Computed values

DFT-PBEsol run on MnAu2Al (P4/mmm), Re substituting for Mn, 1 in 8 (remark: not the ground state) finished: DOS within ~0.4 eV of EF = 0.581 states/eV per atom, spin polarization ratio near the Fermi energy = -36.21 %, net spin magnetic moment per cell = 23.9 Bohr magnetons, largest on-site spin moment = 3.647 Bohr magnetons
DFT-PBEsol run on GaN finished: volume per atom = 11.4 Å³/atom [lab value: volume = 11.52 Å³/atom (diffraction)]
DFT-HSE06 run on InGaTe3 (#9), (010) surface plane, t_film = 12.8 Å finished: average nearest-neighbor distance ⟨dNN⟩ = 2.640 Å, film thickness t from the outermost nuclear positions = 11.49 Å, shortest nearest-neighbor distance = 2.552 Å
DFT-HSE06 run on Ag2SnSe3 (#36), (010) surface plane, t_film = 3.7 Å finished: surface energy = 0.20 J m⁻²
DFT-HSE06 run on La2Ir4InAs3 (#115), silicon-on-arsenic substitution (8-fold site), 1 out of 12 finished: energy of substitution = -0.05 eV
DFT-PBEsol run on CrGe2 (#62) finished: lowest optical-branch frequency at the BZ center (negative for an imaginary mode) = 110.7 cm-1
AM05 run on Mg2LaSi2 (#139), arsenic-on-silicon substitution, x_As = 6.25% finished: DOS within ~0.4 eV of EF = 0.421 states/eV per atom
PBEsol+DMFT run on Sc3HfCo4 (#47) finished: maximum long-time d-shell magnetic moment in the paramagnetic phase = 0.318 Bohr magnetons, largest equal-time local magnetic moment of any d shell = 1.446 Bohr magnetons
DFT-PBEsol run on Mg3Zn2CdSe3Te3 (#8) finished: bulk modulus K = 47 GPa
DFT-HSE06 run on Li2TlAsI6 (#148), (11-20) surface plane, t_film = 10.8 Å finished: computed energy gap = 2.60 eV
DFT-r2SCAN run on CaPd2Sb (Pnma), (001) surface, 9.1 Å film finished: average nearest-neighbor distance ⟨dNN⟩ = 2.725 Å, film thickness t from the outermost nuclear positions = 8.188 Å, shortest nearest-neighbor distance = 2.559 Å
DFT-PBEsol run on LaZrPd6 (#123), neutral palladium monovacancy (next to 4 La and 8 Pd), pure-element reservoirs, 32-atom supercell finished: ΔEf = 1.37 eV
DFT-PBEsol run on PtAu2 (P-3m1), (10-11) surface, 11.6 Å film finished: E_vac − EF = 5.40 eV
r2SCAN-L run on LaIr2B2C (I4/mmm) (remark: doubtful: it includes the strain energy of another functional's geometry) finished: formation energy per atom = -0.64 eV/atom
DFT-HSE06 run on In2Sn3S7 (#11) finished: lattice parameter a = 11.48 Å, unit-cell edge length b = 3.785 Å, c-axis length = 13.24 Å
DFT-HSE06 run on Ga5N4As (#160), phosphorus-on-nitrogen substitution (site 2 of 4), 1 out of 16 finished: energy of substitution = 1.18 eV
DFT-HSE06 run on Mg2YCu9 (#12), neutral magnesium monovacancy, 36-atom simulation cell finished: DOS within ~0.4 eV of EF = 0.324 states/eV per atom
DFT-HSE06 run on double perovskite LiLa2MoO6, neutral molybdenum monovacancy, 40-atom simulation cell finished: computed largest energy gap near the Fermi level = 1.529 eV, computed E_gap (HOMO-LUMO) = 1.529 eV, net spin magnetic moment per cell = 2 Bohr magnetons
DFT-PBEsol run on ScAgS2 (#156) finished: isotropic shear modulus μ (Hill approximation) = 21.68 GPa, isotropic Young's modulus in the Voigt–Reuss–Hill (VRH) scheme = 59.64 GPa, elastic modulus C11 = 115.0 GPa, elastic modulus C12 = 53.79 GPa, elastic modulus C13 = 64.84 GPa, elastic modulus C33 = 126.1 GPa
DFT-HSE06 run on HfTiPd (#62) finished: DOS within ~0.4 eV of EF = 0.683 states/eV per atom
PBEsol+SOC run on tetrataenite (FeNi), (110) surface plane, t_film = 8.7 Å finished: E_vac − EF = 4.71 eV
DFT-HSE06 run on LiO2 (Pbca), (001) surface, 3.7 Å film finished: computed energy gap = 2.47 eV
PET-OMAD-S (machine-learned potential) run on Hf5TaRu6 (#71), neutral tantalum-on-hafnium antisite (site 1 of 3), pure-element reservoirs, 24-atom supercell finished: ΔEf = 1.00 eV
HISS run on MgSiPAs (Cc), (010) surface, 8.3 Å film finished: computed lowest direct band-gap energy E_dir = 1.820 eV